DFT results

compound, space group, functional, average volume per atom [Å3/atom], experimental value
B3 Na1 O5, "P21/c, No. 14", r2SCAN+rVV10, 10, -
F3 Mn2 Ni1 O9 P3, "P63mc, No. 186", r2SCAN+rVV10, 12, -
Ge1 I2 La2, "R-3m, No. 166", GGA-PBE, 41, volume = 37.51 Å³/atom (diffraction)
Cl6 K2 Mn1 Pd1, "P21/c, No. 14", r2SCAN+U, 25, -
BaAg2SnS4, I-42m, r²SCAN, 25, BaAg2SnS4 (I222): volume = 24.78 Å³/atom (diffraction)
Bi2 O4 Rb1 Tl1, "C2, No. 5", HSE, 23, -
H2 Ni1 O3 Sr3, "P4/mbm, No. 127", r²SCAN, 13, -
Sr1 Zn2, "P6/mmm, No. 191", r²SCAN, 25, Sr1 Zn2 (Imma): volume = 24.28 Å³/atom (diffraction)